crystal & symmetry & case & method & remark & result & experimental value \\
\hline
1T-tin diselenide & - & uniaxial [1-100] strain of +0.5% & LDA & - & lowest zone-center optical phonon frequency (negative if imaginary) 129.5 cm⁻¹ & - \\
zinc-blende cadmium telluride & - & lattice fixed to that of HgTe & PBE & - & computed direct band gap 0.721 eV & CdTe (F-43m): band gap 1.4 eV (p-type electrode) \\
AuAgTe4 & P2/c & -1.5% biaxial strain in the (100) plane & PET-MAD-S 1.6 (machine-learned potential) & - & atomic volume 28.7 Å^3/atom & unstrained AuAgTe4 (P2/c): volume 27.81 Å³/atom (diffraction) \\
CaMgSi (calcium magnesium silicide) & #129 & - & PET-OMAD-S (machine-learned potential) & - & elastic stiffness c44 37.28 GPa; isotropic Poisson ratio (VRH) 0.192; v_L (polycrystal) 6.626 km s⁻¹; shear sound speed (polycrystalline) 4.093 km s⁻¹; elastic-constant Debye temperature T_D 474.6 K & - \\
HfTa₂NbC₄ & #65 & - & LDA & - & density of states within about 0.2 eV of the Fermi energy 0.320 states/eV per atom & - \\
ZrS2 & P-3m1 & at 3 GPa & PBE+D3(BJ) & - & electron effective mass m* 0.50 m_e & - \\
ordered Sn₀.₂₅Si₀.₂₅Ge₀.₅ & #122 & (001)-plane biaxial strain: +3% & PBEsol & - & length of lattice vector a 5.998 Å; lattice constant c 11.26 Å; theoretical density 4.789 g/cc; mean NN distance 2.491 Å; minimum first-shell distance around Sn 2.668 Å; maximum first-shell bond length around tin 2.668 Å & - \\
Pd₃Co₃GeSi₂ & #174 & NM calculation & PBE & - & length of lattice vector a 6.081 Å; lattice constant c 3.655 Å; theoretical density 8.866 g/cc; mean NN distance 2.376 Å & - \\
PtZn₂ & #225 & - & PBEsol & - & computed energy band gap 0.00 eV & - \\
Sr₂IrVO₆ & #87 & - & PET-OMat-S (machine-learned potential) & - & elastic stiffness c11 218.8 GPa; elastic stiffness c12 82.09 GPa; elastic stiffness c13 137.0 GPa; elastic stiffness c33 258.9 GPa; elastic stiffness c44 -40.24 GPa & - \\
PtPdGeSi & #31 & uniaxial [001] strain of -1% & PBEsol & - & length of lattice vector a 3.587 Å; lattice constant b 5.712 Å; lattice constant c 5.989 Å; theoretical density 10.88 g/cc; mean NN distance 2.448 Å; minimum first-shell distance around Pd 2.481 Å & - \\
HfGeO₄ (hafnium germanate) & #115 & - & SevenNet-l3i5+D3(BJ) (machine-learned potential) & - & formation enthalpy -2.42 eV atom⁻¹ & - \\
NiAl7 & C2/m & -0.75% biaxial strain in the (001) plane & PBEsol & - & length of lattice vector a 17.78 Å; lattice constant b 2.800 Å; lattice constant c 4.797 Å; theoretical density 3.452 g/cc; mean NN distance 2.658 Å; minimum first-shell distance around Ni 2.567 Å & - \\
SnGe₃Se₂Te₂ & #12 & - & PBE & - & formation enthalpy -0.19 eV atom⁻¹ & - \\
Sr₂CrVO₆ & #225 & - & PBE+U & - & maximum local spin moment 2.800 Bohr magnetons & - \\
ordered Sn₀.₅Si₀.₅C₄ & #1 & - & rev-vdW-DF2 & - & density of states within about 0.4 eV of the Fermi energy 0.071 states/eV per atom & - \\
CsKH6SnO6 & R3 & +2% biaxial strain in the (0001) plane & PBE & - & computed energy band gap 3.38 eV & - \\
ordered In₀.₂₅Al₀.₇₅N & #8 & uniaxial [010] strain of -1.5% & PET-MAD-S 1.6 (machine-learned potential) & - & atomic volume 11.5 Å^3/atom & - \\
ordered AlAs₀.₅Sb₀.₅ & #8 & (100)-plane biaxial strain: +0.8% & PET-OMat-S (machine-learned potential) & - & strain energy per atom 1.199 meV/atom; average in-plane stress (tensile positive) 0.927 GPa & - \\
Nb₂W₂Mo₃ & #160 & - & BLYP & doubtful: it includes the strain energy of another functional's geometry & formation enthalpy 0.34 eV atom⁻¹ & - \\
Rb₂K₂Co₃O₆ & #12 & - & PBE+U & - & maximum local spin moment 1.740 Bohr magnetons & - \\
CoFeB & #46 & - & MACE-MPA-0 (machine-learned potential) & without LO-TO splitting & ω_max(Γ) 510 cm⁻¹ & - \\
Zn₅Ga₃ & #166 & - & PBEsol & - & atomic volume 15.5 Å^3/atom & - \\
VN & P63/mmc & +1% biaxial strain in the (0001) plane & r2SCAN & without LO-TO splitting & ω_max(Γ) 708 cm⁻¹ & - \\
chalcopyrite BeSiN2 & I-42d & -1.6% uniaxial strain along [001] & PBEsol & - & computed energy band gap 3.22 eV & - \\
Li8HfO6 & R-3 & +1.5% biaxial strain in the (0001) plane & LDA & - & computed direct band gap 5.466 eV & - \\
RbAgF₃ & #221 & I4/mcm starting geometry & LDA & - & density of states within about 0.4 eV of the Fermi energy 0.253 states/eV per atom; polycrystalline shear modulus in the Voigt-Reuss-Hill approximation 21.75 GPa; E_Hill 59.96 GPa; elastic stiffness c11 130.7 GPa; elastic stiffness c12 57.75 GPa; elastic stiffness c44 15.19 GPa & - \\
YAl₂N₃ & #71 & - & PBEsol & - & lowest zone-center optical phonon frequency (negative if imaginary) -209.9 cm⁻¹ & - \\
Ag₅FeGe₂O₈ & #5 & - & PBE+U & - & maximum local spin moment 4.230 Bohr magnetons & - \\
NaLiTaNbO₆ & #5 & uniaxial [001] strain of -1.5% & LDA & - & computed energy band gap 3.76 eV & - \\
Cs₂TiF₆ (cesium hexafluorotitanate) & #164 & uniaxial [1-100] strain of +1.2% & r2SCAN & - & avg. transverse strain ε_T -0.414 % & - \\
Al₃N₂As & #156 & - & PBE & - & atomic volume 13.9 Å^3/atom & - \\